First-principles data

- FeGa6Ru in Pmn2_1: DFT (PBEsol) mean atomic volume 16.4 Å³/atom
- PbO2 (lead dioxide) in I4_1/amd, -3% biaxial strain in the (100) plane: PET-MAD-S 1.6 (machine-learned potential) mean atomic volume 15.5 Å³/atom; vs measured: unstrained PbO2 (P42/mnm): volume = 13.88 Å³/atom (diffraction)
- Ru6Si4Zr in P-6m2: DFT (r2SCAN) mean atomic volume 14.1 Å³/atom
- Ba5O15Ta4 in P-3m1: PET-OMAD-S+D3(BJ) (machine-learned potential) mean atomic volume 13.8 Å³/atom; vs measured: volume = 14.23 Å³/atom (diffraction)
- CHf2N3Zr2 in P4mm: DFT (PBEsol) mean atomic volume 11.8 Å³/atom
- O8Ta2W in Cm: SevenNet-0 (machine-learned potential) (remark: doubtful) mean atomic volume 14.3 Å³/atom
- InSb2ScTe6 in R3m: BEEF-vdW mean atomic volume 33.9 Å³/atom
- KPoRb in I-4m2: PET-MAD-S 1.6 (machine-learned potential) mean atomic volume 51.6 Å³/atom
- 4H-silicon carbide, +0.8% uniaxial strain along [11-20]: MEAM (force field) mean atomic volume 10.4 Å³/atom; vs measured: unstrained SiC (R3m): volume = 10.35 Å³/atom (diffraction)
- Se4W2Zn in Fd-3m: MS-B86bl mean atomic volume 20.9 Å³/atom
- Ag2Br4Pb in C2/m: DFT (r2SCAN) mean atomic volume 31.6 Å³/atom
- CdS2SeZn2 in C222, +1.5% biaxial strain in the (001) plane: DFT (r2SCAN) mean atomic volume 20.6 Å³/atom
- HfSe6Ti2 in R-3: r2SCAN+D3(BJ)-ATM mean atomic volume 23.2 Å³/atom
- Mo2PSi in Pmn2_1: DFT (PBEsol) mean atomic volume 14.4 Å³/atom
- ordered chalcopyrite zinc tin phosphide, +2% biaxial strain in the (001) plane: PET-OMat-S+D3(BJ) (machine-learned potential) mean atomic volume 22.8 Å³/atom
- Ca3O4Zn in Cmmm, -1.6% uniaxial strain along [001]: DFT (PBEsol) mean atomic volume 12.5 Å³/atom
- As2CdO6Pb in R3: DFT (PBEsol) mean atomic volume 16.4 Å³/atom
- CdHgMgS3 in Cm: DFT (PBEsol) mean atomic volume 24.2 Å³/atom
- AlCHf2 in R-3m: hybrid DFT (HSE06) mean atomic volume 16.6 Å³/atom
- Ba2CuO3 in Immm, -0.5% uniaxial strain along [001]: r2SCAN+rVV10 mean atomic volume 16.7 Å³/atom
- CdMgSSe in Pmm2: PBEsol+D3(BJ) mean atomic volume 24.5 Å³/atom
- 2H-WSe2 in P63/mmc, -1.5% uniaxial strain along [11-20]: PET-OMAD-S+D3(BJ) (machine-learned potential) mean atomic volume 18.7 Å³/atom; vs measured: unstrained WSe2 (P63/mmc): volume = 20.15 Å³/atom (diffraction)
- AgBGeO4 in I-4: PET-OMAD-S (machine-learned potential) mean atomic volume 11.5 Å³/atom
- In6STe5 in Cm: HSE06+D3(BJ) mean atomic volume 32.6 Å³/atom